First-principles data

C14 Laves phase KNa$_2$ / r2SCAN / volume: 49.4 Å^3/atom [measured: volume 49.76 Å³/atom (diffraction)]
LiSrBr3 (space group Cmcm) / r²SCAN+rVV10 / volume: 26.3 Å^3/atom
NaLaO2 (space group R-3m) / DD-RSH-CAM with spin-orbit coupling / calculated smallest vertical gap relative to the band gap E$_g$, both from DD-RSH-CAM: 0.42 eV
calcium thiocyanate (space group C2/c, No. 15) / HSE06 / calculated electronic band gap: 4.60 eV
TlC2O2 (space group C2/m) / r2SCAN / volume: 16.6 Å^3/atom
B$_7$F$_6$Y$_6$ (space group Amm2, No. 38) / r²SCAN+rVV10 / lowest principal plasma energy: 0.77 eV / solar absorptivity of a planar surface: 60 % / quasi-static Q$_{LSPR}$ (−ε$_1$/ε$_2$) at 633 nm: 0.00 / reflectivity R(λ = 633 nm): 23 % / luminous transmittance in daylight (10 nm film): 65 % / variation of reflectance R with polarisation at 633 nm: 8 points
CsYMo2O8 (space group P-3m1) / r2SCAN / highest zone-centre vibrational wavenumber excluding the longitudinal-optical (LO) shift: 972 cm-1 / scattering efficiency S of the strongest band at Raman shifts from 120 to 400 cm⁻¹: 77.8 10⁻⁹ per cm and steradian / Raman efficiency summed over all non-longitudinal modes between 120 and 400 cm⁻¹: 199.0 10⁻⁹ per cm and steradian / integrated intensity of the strongest Raman peak between 120 and 400 cm⁻¹ relative to the whole spectrum: 15 %
C$_2$Hg$_3$N$_2$S$_2$ (space group C2/m, No. 12) / r²SCAN+D4 / static ε$_r$: 12.6
Hf$_2$LiN$_3$ (space group C2/m, No. 12) / optB86b-vdW / mass density: 9.92 g/cm3 / energy above the convex hull of competing phases: -35 meV atom⁻¹
fresnoite (Ba$_2$O$_8$Si$_2$Ti) / r2SCAN / volume: 14.7 Å^3/atom [measured: volume 14.55 Å³/atom (diffraction)]
Mg$_3$OSi (space group Pm-3m, No. 221) / HSE06 / formation enthalpy: -1.04 eV/atom
AgS$_2$Y (space group R-3m, No. 166) / r2SCAN / electronic contribution to the dielectric constant: 6.78 / min. optical phonon freq.: 39 cm-1 / frequency of the highest optical mode at the Γ point (LO–TO splitting included): 306 cm-1 / ν(Ag) for oscillation in unison with its own images: 45 cm-1
cubic zirconium oxysulfide / r²SCAN with independent particles and HSE06's gap / high-frequency dielectric constant ε$_∞$ in the independent-particle approximation: 6.55 / Abbe no.: 18.1 / polarization anisotropy of the absorption onset: 0.00 eV / linear absorption coefficient at a wavelength of 589 nm: 0.00 per μm
As$_4$BaGa$_4$O$_{13}$ (space group I-4, No. 82) / r2SCAN / heavier-carrier mean m*: 7.33 m_e / ⟨m*⟩(heavier carrier)/⟨m*⟩(lighter carrier): 6.02
BiCaK (space group P4/nmm, No. 129) / r²SCAN+rVV10, Reuss's bound at 300 K / K$_R$ (300 K, r2SCAN+rVV10): 17.6 GPa
As$_2$Lu$_3$Ru$_3$Si (space group P-62m, No. 189) / r²SCAN, from the Fermi surface / average plasma frequency: 3.71 eV